DFT results

[SOGGA] tetragonal oxygen (O) in P42/mnm: onset of strong absorption (10 per μm) = 6.515 eV, reflectance at 589 nm = 2.511 %, refractive index at 589 nm = 1.377, extinction coefficient at 589 nm = 0.000, refractive index at 193 nm = 1.955, extinction coefficient at 193 nm = 0.074; vs measured: O2 (solid): refractive index 1.25 (4 K)
[rev-vdW-DF2] trigonal ditantalum nitride (Ta2N) in P-31m: theoretical band gap = 0.0 eV; vs measured: Ta2N (phase not stated): band gap 0 eV (metallic, no gap)
[DFT (PBEsol)] fluorite neptunium(IV) oxide: volume = 13 Å³ per atom; vs measured: volume 13.37 Å³/atom (diffraction)
[MACE-MPA-0+D3(BJ) (machine-learned potential)] rhombohedral BaAl2SnO6 in R-3: shear modulus (Hill average) = 46.72 GPa, Young's modulus (Hill average) = 123.6 GPa, elastic constant C11 = 251.4 GPa, elastic constant C12 = 91.93 GPa, elastic constant C13 = 49.52 GPa, elastic constant C33 = 182.6 GPa
[hybrid DFT (HSE06)] trigonal Co3Pt4Cu5 in P3m1, +1.5% [11-20] uniaxial strain: density of states within about 0.4 eV of the Fermi level = 0.339 states/eV per atom, spin polarisation near the Fermi level = -6.73 %, largest spin moment on one atom = 2.348 μB
[DFT-LDA] tetragonal Cr2NiZn in P4/mmm: magnetic moment = 0.0 μB per atom
[WC] zinc metasilicate ilmenite: theoretical band gap = 4.0 eV
[vdW-DF2] hexagonal La4PdCuZn2 in P-6m2: density of states within about 0.2 eV of the Fermi level = 1.306 states/eV per atom
[DFT (r2SCAN)] monoclinic Ca4PbSeI2 in P2/m: volume = 34 Å³ per atom
[evGW@r2SCAN] triclinic GaBrI2 in P-1, at p = 4 GPa: theoretical band gap = 3.6 eV
[PET-MAD-S 1.6 (machine-learned potential)] hexagonal Hf4GaGeB2 in P-6m2: volume = 17 Å³ per atom
[mBJ] triclinic CuMnO2 in P-1, +1% [100] uniaxial strain: largest spin moment on one atom = 3.562 μB; vs measured: unstrained CuMnO2 (triclinic, magnetically ordered, P-1): ordered moment 3.05 μB (powder, for Mn, earlier neutron diffraction)